formula & space group & theory & remark & result & experiment \\
\hline
PtIBr & R-3 & hybrid DFT (HSE06) & - & calculated direct gap Eg^dir 2.26 eV; calculated Eg (with SOC) 2.13 eV & - \\
HAsOBr2 & P-1 & rev-vdW-DF2 & - & calculated direct gap Eg^dir 2.81 eV & - \\
Mg2H(BH4)3 & C2 & hybrid DFT (HSE06) & - & calculated direct gap Eg^dir 7.42 eV & - \\
Sr3Lu8ZnO16 & Pm & hybrid DFT (HSE06) & - & calculated direct gap Eg^dir 5.14 eV; density ρ 8.62 g/cm3 & - \\
Rb3FeO4 & Imm2 & r²SCAN+U & - & calculated direct gap Eg^dir 0.91 eV & - \\
Cu4SiAs2P6 & C2/c & hybrid DFT (HSE06) & - & calculated direct gap Eg^dir 1.99 eV; density ρ 4.59 g/cm3; formation energy with respect to competing phases 15 meV per atom & - \\
Li4WO5 & I4 & r²SCANh & - & calculated direct gap Eg^dir 4.71 eV; calculated Eg (with SOC) 4.55 eV; density ρ 5.52 g/cm3; formation energy with respect to competing phases 31 meV per atom & Li4WO5 (P-1): band gap 4.12 eV (powder, UV-Vis diffuse reflectance), optical gap 4.12 eV (powder, absorption onset in UV-Vis diffuse reflectance) \\
Tl5S2Br & I4/mcm & hybrid DFT (HSE06) & - & calculated direct gap Eg^dir 0.74 eV & - \\
NdAgTe2 & P-3m1 & HSEsol & 4f levels left out & calculated direct gap Eg^dir 1.30 eV & - \\
CsAuCl4 & C2/c & hybrid DFT (HSE06) & - & calculated direct gap Eg^dir 3.09 eV & - \\
cadmium telluride & P6422 & hybrid DFT (HSE06) & - & calculated direct gap Eg^dir 0.97 eV & CdTe (F-43m): band gap 1.44 eV \\
copper chromium diselenide & P3m1 & DFT (r2SCAN) & - & calculated direct gap Eg^dir 0.75 eV & - \\
sodium metaphosphate & C2/c & hybrid DFT (HSE06) & - & calculated direct gap Eg^dir 7.23 eV & - \\
Fr2HfI6 & Fm-3m & hybrid DFT (HSE06) & - & calculated direct gap Eg^dir 3.08 eV & - \\
As2F8 & P1 & r²SCAN+D4 & - & calculated direct gap Eg^dir 5.43 eV & - \\
Ni9O10 & P-1 & r²SCAN+U & - & calculated direct gap Eg^dir 0.50 eV & - \\